magnesium iodide in R-3m, (0001) in-plane biaxial strain of -2.4%, no out-of-plane cell relaxation by PBE+D4 -> lowest optical phonon at the zone centre (negative if imaginary) 67.28 cm⁻¹
hafnium oxide in P4₂/nmc, +1% [001] uniaxial strain by DFT (PBEsol) -> lowest optical phonon at the zone centre (negative if imaginary) 89.78 cm⁻¹
BeSc₂P₂Te in P-6m2 by DFT (r2SCAN) -> lowest optical phonon at the zone centre (negative if imaginary) 64.52 cm⁻¹
indium oxychloride, 2D sheet, +2.4% equibiaxial in-plane strain by optB88-vdW -> lowest optical phonon at the zone centre (negative if imaginary) 62.54 cm⁻¹
RbF in Fm-3m, -1% uniaxial strain along [110] by DFT (LDA) -> lowest optical phonon at the zone centre (negative if imaginary) 172.9 cm⁻¹, mean electronic relative permittivity 2.232, long-wavelength refractive index (mean over directions) 1.494 [lab value: unstrained RbF (Fm-3m): electronic permittivity 1.96; unstrained RbF (cubic, Fm-3m): refractive index 1.398 (at 589 nm, 298 K)]
Co₂NiIn in I4/mmm by PET-OMat-S (machine-learned potential) -> lowest optical phonon at the zone centre (negative if imaginary) 130.7 cm⁻¹
Cs₂Ag₂TiSe₄ in P4₂/mcm by PET-MAD-S 1.6 (machine-learned potential) -> lowest optical phonon at the zone centre (negative if imaginary) 27.05 cm⁻¹
CaZn₂N₂ in P-3m1, cell parameters taken from SrZn₂N₂ by PET-OMAD-S (machine-learned potential) -> lowest optical phonon at the zone centre (negative if imaginary) 133.4 cm⁻¹
Li₂Pt in P6/mmm by PET-MAD-S 1.6 (machine-learned potential) -> lowest optical phonon at the zone centre (negative if imaginary) -78.37 cm⁻¹
BaPtSi₃ in I4mm, -1% [001] uniaxial strain by DFT (PBEsol) -> lowest optical phonon at the zone centre (negative if imaginary) 117.8 cm⁻¹
NiSnSe in P213 by MACE-MPA-0 (machine-learned potential) -> lowest optical phonon at the zone centre (negative if imaginary) 74.54 cm⁻¹
Mg₂AsI in R3m, +3% (0001) biaxial strain by DFT (LDA) -> lowest optical phonon at the zone centre (negative if imaginary) 40.17 cm⁻¹
zirconium disulfide, 2D sheet, cell parameters taken from SnS₂ by DFT (PBE) -> lowest optical phonon at the zone centre (negative if imaginary) 145.5 cm⁻¹
NaCl-type silver chloride, (111) in-plane biaxial strain of +2.4%, no out-of-plane cell relaxation by DFT (r2SCAN) -> lowest optical phonon at the zone centre (negative if imaginary) 98.08 cm⁻¹
LuGaO₃ in P6₃/mmc, -2.4% [1-100] uniaxial strain by DFT (PBEsol) -> lowest optical phonon at the zone centre (negative if imaginary) 71.72 cm⁻¹
CaPb3I8, sheet by DFT (PBE) -> lowest optical phonon at the zone centre (negative if imaginary) 23.57 cm⁻¹
full-Heusler Co₂VSi by DFT (PBE) -> lowest optical phonon at the zone centre (negative if imaginary) 230.8 cm⁻¹
ZrSn2GeO8 in Cmm2 by SevenNet-0 (machine-learned potential) -> lowest optical phonon at the zone centre (negative if imaginary) 109.6 cm⁻¹
InGaNAs in R3m by PET-OMat-S (machine-learned potential) -> lowest optical phonon at the zone centre (negative if imaginary) 72.70 cm⁻¹
Be₂ScN₂Cl in P-6m2 by DFT (PBE) -> lowest optical phonon at the zone centre (negative if imaginary) 24.00 cm⁻¹
SrMgSeTe in R3m, cell parameters taken from BaMgSeTe by DFT (PBE) -> lowest optical phonon at the zone centre (negative if imaginary) 54.86 cm⁻¹
AlWMoNi in F-43m by MACE-MPA-0 (machine-learned potential) -> lowest optical phonon at the zone centre (negative if imaginary) 57.35 cm⁻¹
barium magnesium niobate in P-3m1 by DFT (PBE) -> lowest optical phonon at the zone centre (negative if imaginary) 90.03 cm⁻¹
γ-zirconium monohydride, external pressure of 6 GPa by DFT (LDA) -> lowest optical phonon at the zone centre (negative if imaginary) 147.6 cm⁻¹